Computed values

compound; symmetry; system; theory; remark; result; experiment
GaIn2P3(100); Imm2; 8.0 Å film; PBE+D3(BJ); -; VBM depth below vacuum 5.09 eV; -
3R-WS2; R3m; sheet, 3 layers; PBE0@PBE; doubtful; VBM depth below vacuum 5.58 eV; WS2 (R3m): ionisation energy = 5.74 eV (film, 1 layer)
ZrTa2C3; P-3m1; Sc substituting for Zr, 1 in 4; DFT (PBEsol); -; ΔE_sub 0.05 eV; -
ordered GaTe0.5Se0.5; -; two-dimensional crystal; DFT (r2SCAN); doubtful; electron affinity χ 4.04 eV; -
tetragonal TaNaO3; P4/mbm; -; DFT (PBE); -; formation energy from the elements -2.63 eV per atom; TaNaO3 (orthorhombic perovskite, Pnma): formation enthalpy = -1378 kJ/mol (powder, 298 K, oxide melt solution calorimetry with thermochemical cycle)
CuNiSi(110); F-43m; 9.5 Å film; revPBE; -; average DOS within approximately ±0.2 eV of the Fermi level 0.496 states/eV per atom; -
Sn2La(100); Cmmm; 6.8 Å film; DFT (PBEsol); -; average DOS within approximately ±0.2 eV of the Fermi level 0.942 states/eV per atom; -
CoPd; C2/m; (100) surface, 17.4 Å film; DFT (r2SCAN); -; calculated bandgap 0.00 eV; bulk Pd0.5Co0.5 (alloy): band gap = 0 eV (metallic, no gap)
CuLaOSe(100); P4/nmm; 8.0 Å film; SevenNet-l3i5+D3(BJ) (machine-learned potential); -; specific surface energy 1.00 J m⁻²; -
IrPdSi2; Pmm2; Ga substituting for Si (site 4 of 6), 16.7% Ga; rSCAN; -; average DOS within approximately ±0.4 eV of the Fermi level 0.288 states/eV per atom; -
Zn2Mg2SiGeO8; Imm2; -; rigid-ion Morse (force field); -; compression modulus 180 GPa; -
TaScB4; Pmmm; neutral V_Sc, under -1.5% of biaxial strain in the (001) plane ({10-10} on the underlying hexagonal axes), 24-atom cell; DFT (PBE); -; "average displacement of first-nearest-neighbor atoms away from the defect site -0.018 Å; largest displacement of a host atom 0.034 Å"; -